First-principles data

formula  space group  system  functional  remark  result  observed
ordered W$_{0.5}$Mo$_{0.5}$S$_{0.25}$Se$_{1.75}$  No. 156  biaxially strained by -0.5% in the (0001) plane  PBE+D3(BJ)  -  strain normal to the (0001) plane 0.196 %  -
AsBrTa  No. 160  P = 1 GPa  rev-vdW-DF2  -  density of states within about 0.2 eV of the Fermi level 0.511 states/eV per atom  -
ordered Ti$_{0.5}$Hf$_{0.5}$  No. 25  -1% uniaxial deformation along [100]  PET-OMat-S (machine-learned potential)  -  energy relative to the unstrained cell 0.993 meV/atom; uniaxial stress, positive in tension -1.611 GPa  -
GeO$_{6}$SiTi  No. 3  -  rigid-ion Morse (force field)  without LO-TO splitting  highest zone-center phonon 1052 cm⁻¹  -
CdSeTe$_{2}$Zn$_{2}$  No. 8  -  Stillinger-Weber (force field)  -  bulk modulus 58 GPa  -
Co$_{3}$Ru  No. 187  -  PET-OMat-S (machine-learned potential)  -  volume 11.7 Å³ per atom  -
AgCuAu2Sn2  Cmcm  -  RPBE  -  formation energy -0.08 eV per atom  -
hafnium monocarbide  No. 225  at the lattice parameters of TaC  PET-OMat-S (machine-learned potential)  -  bulk modulus 370 GPa  unstrained HfC (B1 NaCl, Fm-3m): bulk modulus = 242 GPa (298 K)
AlLa$_{2}$LuO$_{6}$  No. 148  biaxially strained by -0.75% in the (0001) plane  PBE  -  strain normal to the (0001) plane 0.574 %  -
CdI2-type platinum diselenide  -  -  r2SCAN  doubtful  mean Fermi velocity 4.650 10⁵ m/s  -
AsBiMnV  No. 156  -  WC  -  magnetic moment 0.94 μB per atom  -
CSSb$_{2}$  No. 194  -  LDA  doubtful: it includes the strain energy of another functional's geometry  formation energy 0.67 eV per atom  -
AsClCrLi  No. 156  -  PBE  -  volume 18.1 Å³ per atom  -
Co2NiGe  Fm-3m  -  SevenNet-l3i5 (machine-learned potential)  -  volume 11.6 Å³ per atom  -
strontium stannate  No. 74  biaxially strained by -4.5% in the (001) plane  rigid-ion Morse (force field)  -  volume 12.6 Å³ per atom  unstrained SrSnO3 (Pnma): volume = 13.13 Å³/atom (diffraction)
lanthanum scandate  No. 156  P = 3 GPa  PBEsol  -  change in volume -2.288 %  -
ordered Sn$_{0.25}$Ge$_{0.75}$Se$_{0.75}$Te$_{0.25}$  No. 6  -  rev-vdW-DF2  -  calculated smallest direct gap 0.517 eV  -
VNiCu  Imm2  -  r2SCAN  -  calculated band gap 0.00 eV  -
SnZnTeSe  R3m  -  PBEsol  doubtful: it includes the strain energy of another functional's geometry  formation energy -0.37 eV per atom  -
EuRu4P12  Im-3  -  HSE06  -  calculated band gap 0.00 eV  -
Ca2PdO2Cl2  I4/mmm  -  PBE  -  volume 17.6 Å³ per atom  -
ordered GeS$_{0.25}$Se$_{0.25}$Te$_{0.5}$  No. 6  -  rev-vdW-DF2  -  volume 25.4 Å³ per atom  -
AuPb$_{4}$  No. 68  shear strain of +1.8% between the [100] and [001] directions  EAM (force field)  -  energy relative to the unstrained cell 0.277 meV/atom; shear stress 0.169 GPa  -
CGe$_{3}$Si$_{4}$  No. 6  +1.2% uniaxial deformation along [001]  PBE  -  lattice constant a 6.490 Å; lattice constant b 3.761 Å; lattice constant c 12.51 Å; density 3.723 g/cm³; mean distance to the nearest neighbour 2.214 Å; shortest distance from C to its first shell of neighbours 1.937 Å  -
ordered Ge$_{0.375}$Si$_{0.625}$  No. 25  biaxially strained by +4.5% in the (001) plane  SevenNet-0 (machine-learned potential)  -  energy relative to the unstrained cell 31.51 meV/atom; mean in-plane stress, positive in tension 5.003 GPa  -
Cd2AsF  R3m  at 2 GPa  LDA  doubtful: it relaxed to a cell whose proportions differ from the given one's by over 8%  density of states within about 0.2 eV of the Fermi level 0.079 states/eV per atom  -
AlBiIn$_{3}$P$_{3}$  No. 38  -  LAK  -  density of states within about 0.2 eV of the Fermi level 0.140 states/eV per atom  -
YInB2N4  Cm  -  PBEsol  -  volume 12.3 Å³ per atom  -
ordered K$_{0.5}$Li$_{0.5}$HS  No. 115  -  BLYP  -  electron effective mass 0.52 electron masses  -
HfNSi  No. 65  -  PET-OMat-S (machine-learned potential)  without LO-TO splitting  highest zone-center phonon 679 cm⁻¹  -
CdZnO2  P-4m2  -  HSEsol  -  calculated smallest direct gap 1.340 eV  -
Al$_{3}$BiSb$_{2}$  No. 119  -  HSE06@PBE  -  calculated smallest direct gap 1.221 eV  -